Computed values

## YFe2Ga2C (P4/mmm), -3% biaxial strain in the (001) plane
WC results
electronic DOS in a window of about ±0.2 eV centered on the Fermi energy: 0.561 states/eV per atom

## GdLuCo2Si2 (Imma)
MACE-MPA-0 (machine-learned potential) results
atomic volume: 17.3 Å³ per atom

## Hf3S3SeTe2 (P31m), under +3.38% shear between [11-20] and [0001]
rVV10 results
remark: without LO-TO splitting
top zone-centre optical mode: 276 cm^-1

## Ba2CoAuN (P4/mmm)
GGA-PBEsol results
atomic volume: 22.5 Å³ per atom

## Cd4ZnSTe4 (Cm)
mBJ results
theoretical band-gap energy: 1.73 eV

## AgIn2AlF6 (Fm-3m)
LDA results
ΔE_f: -2.50 eV atom⁻¹

## Ti2MoNi (P4/mmm)
EAM (force field) results
bulk modulus B_0: 139 GPa

## stannite-type CZGeS
r²SCAN results
atomic volume: 18.5 Å³ per atom

## Sc3C2 (P-3m1)
r²SCAN results
remark: doubtful
Drude plasma frequency for light polarized along c: 0.323 eV
c-axis resistivity scaling figure of merit (ρ_0λ): 1106 10⁻¹⁶ Ω m²

## MgZn2O3 (P63mc)
LDA results
remark: doubtful: it includes the strain energy of another functional's geometry
ΔE_f: -2.18 eV atom⁻¹

## Hf3S4Se2 (P3m1)
rVV10 results
bulk modulus B_0: 38 GPa

## chalcopyrite silver gallium disulfide (I-42d), (110)-plane biaxial strain: +3%, cell clamped out of plane
HSE results
frequency of the lowest Γ-point optical mode (negative values denote imaginary frequencies): 40.62 cm^-1

## SrSiN2 (Cmce)
r2SCAN0 results
theoretical direct gap E_g,dir: 4.946 eV
observed: SrSiN2 (P21/c): band gap 4.2 eV (powder, diffuse reflectance)

## TiIrCoAl (F-43m), under 16 GPa pressure
MS-PBEl results
atomic volume: 12.6 Å³ per atom

## Ba2SrNa (Cmmm), cell parameters taken from Ba2SrCa
GGA-PBEsol results
theoretical band-gap energy: 0.00 eV

## Sc2AuGa3 (P3m1)
r2SCAN+rVV10 results
theoretical band-gap energy: 0.00 eV